First-principles data

Crystal & Space group & System & experimental value & Method & Remark & Result \\
\hline
Ba2SnTiO6 & Amm2 & - & - & DFT-r2SCAN & - & formation enthalpy -3.0 eV atom⁻¹ \\
ordered Ga0.75Al0.25P0.75As0.25 & Amm2 & -2.4% uniaxial strain along [100] & - & DFT-PBE & - & unit-cell parameter a 3.841 angstrom; b-axis lattice constant 7.875 angstrom; unit-cell parameter c 11.23 angstrom; crystallographic density Dx 3.949 g/cm3; mean nearest-neighbor separation 2.384 angstrom; minimum first-shell distance around P 2.373 angstrom \\
W2MoSi6 & I4/mmm & - & - & SCAN & - & electronic density of states near the Fermi level (within about 0.2 eV) 0.068 states/eV per atom \\
MnFe2Ni9 & Cmmm & -0.8% biaxial strain in the (001) plane & - & MACE-MPA-0 (machine-learned potential) & - & E_strain 1.338 meV per atom; average in-plane stress (tensile positive) -2.434 GPa \\
Mg4HfSiO8 & C2/m & - & - & MACE-MPA-0 (machine-learned potential) & - & wavenumber of the lowest-lying optical phonon at the Brillouin zone centre (negative if imaginary) 107.3 cm-1 \\
ordered PbHf0.5Ti0.5O3 & Imm2 & - & - & MACE-MPA-0 (machine-learned potential) & - & wavenumber of the lowest-lying optical phonon at the Brillouin zone centre (negative if imaginary) 38.54 cm-1 \\
La3Ge2N3O4 & I-4m2 & - & - & DFT-r2SCAN & doubtful: the result may have an error that comes from the set-up or the analysis & electron effective mass m* 0.44 m₀ \\
ordered In1.5Ga0.5S3 & R3 & +3% biaxial strain in the (0001) plane & - & DFT-PBEsol & doubtful: the gap is so narrow that the bands may be crossed or inverted & calculated min. direct gap 0.373 eV \\
Th2CeO6 & Immm & +1.6% uniaxial strain along [001] & - & r²SCAN+D4 & - & calculated band-gap energy 2.1 eV \\
ordered Cd0.75Zn0.25S0.5Se0.5 & Pm & +1.5% uniaxial strain along [010] & - & HSE06@PBE & - & calculated band-gap energy 1.4 eV \\
TiSiC2 & Cm & on the lattice of HfSiC2 & - & TPSS & - & calculated min. direct gap 0.915 eV \\
BaSrIrO4 & I4mm & - & - & vdW-DF-C09 & doubtful: it includes the strain energy of another functional's geometry & formation enthalpy -2.4 eV atom⁻¹ \\
Hf2NbO6 & P-3m1 & -3% biaxial strain in the (0001) plane & - & DFT-r2SCAN & - & ε⊥ (normal to the (0001) plane) 3.994 % \\
Zr2SeTe3 & P3m1 & - & - & rVV10 & - & crystallographic density Dx 5.880 g/cm3; mean nearest-neighbor separation 2.882 angstrom; unit-cell parameter a 3.912 angstrom; unit-cell parameter c 27.45 angstrom; average of the 6 shortest interatomic distances from the Zr site 2.902 angstrom \\
GdRuNiSi2 & I-4m2 & - & - & DFT-PBE & - & unit-cell parameter a 3.985 angstrom; unit-cell parameter c 10.07 angstrom; crystallographic density Dx 7.750 g/cm3; mean nearest-neighbor separation 2.506 angstrom; minimum first-shell distance around Si 2.362 angstrom; maximum first-shell Si–neighbour separation r_max 2.498 angstrom \\
Mg2Cu & P6222 & - & Mg2Cu (Fddd): formation enthalpy = -28.65 kJ/mol, or -0.09898 eV/atom (calorimetry) & DFT-PBE & doubtful: it includes the strain energy of another functional's geometry & formation enthalpy -0.1 eV atom⁻¹ \\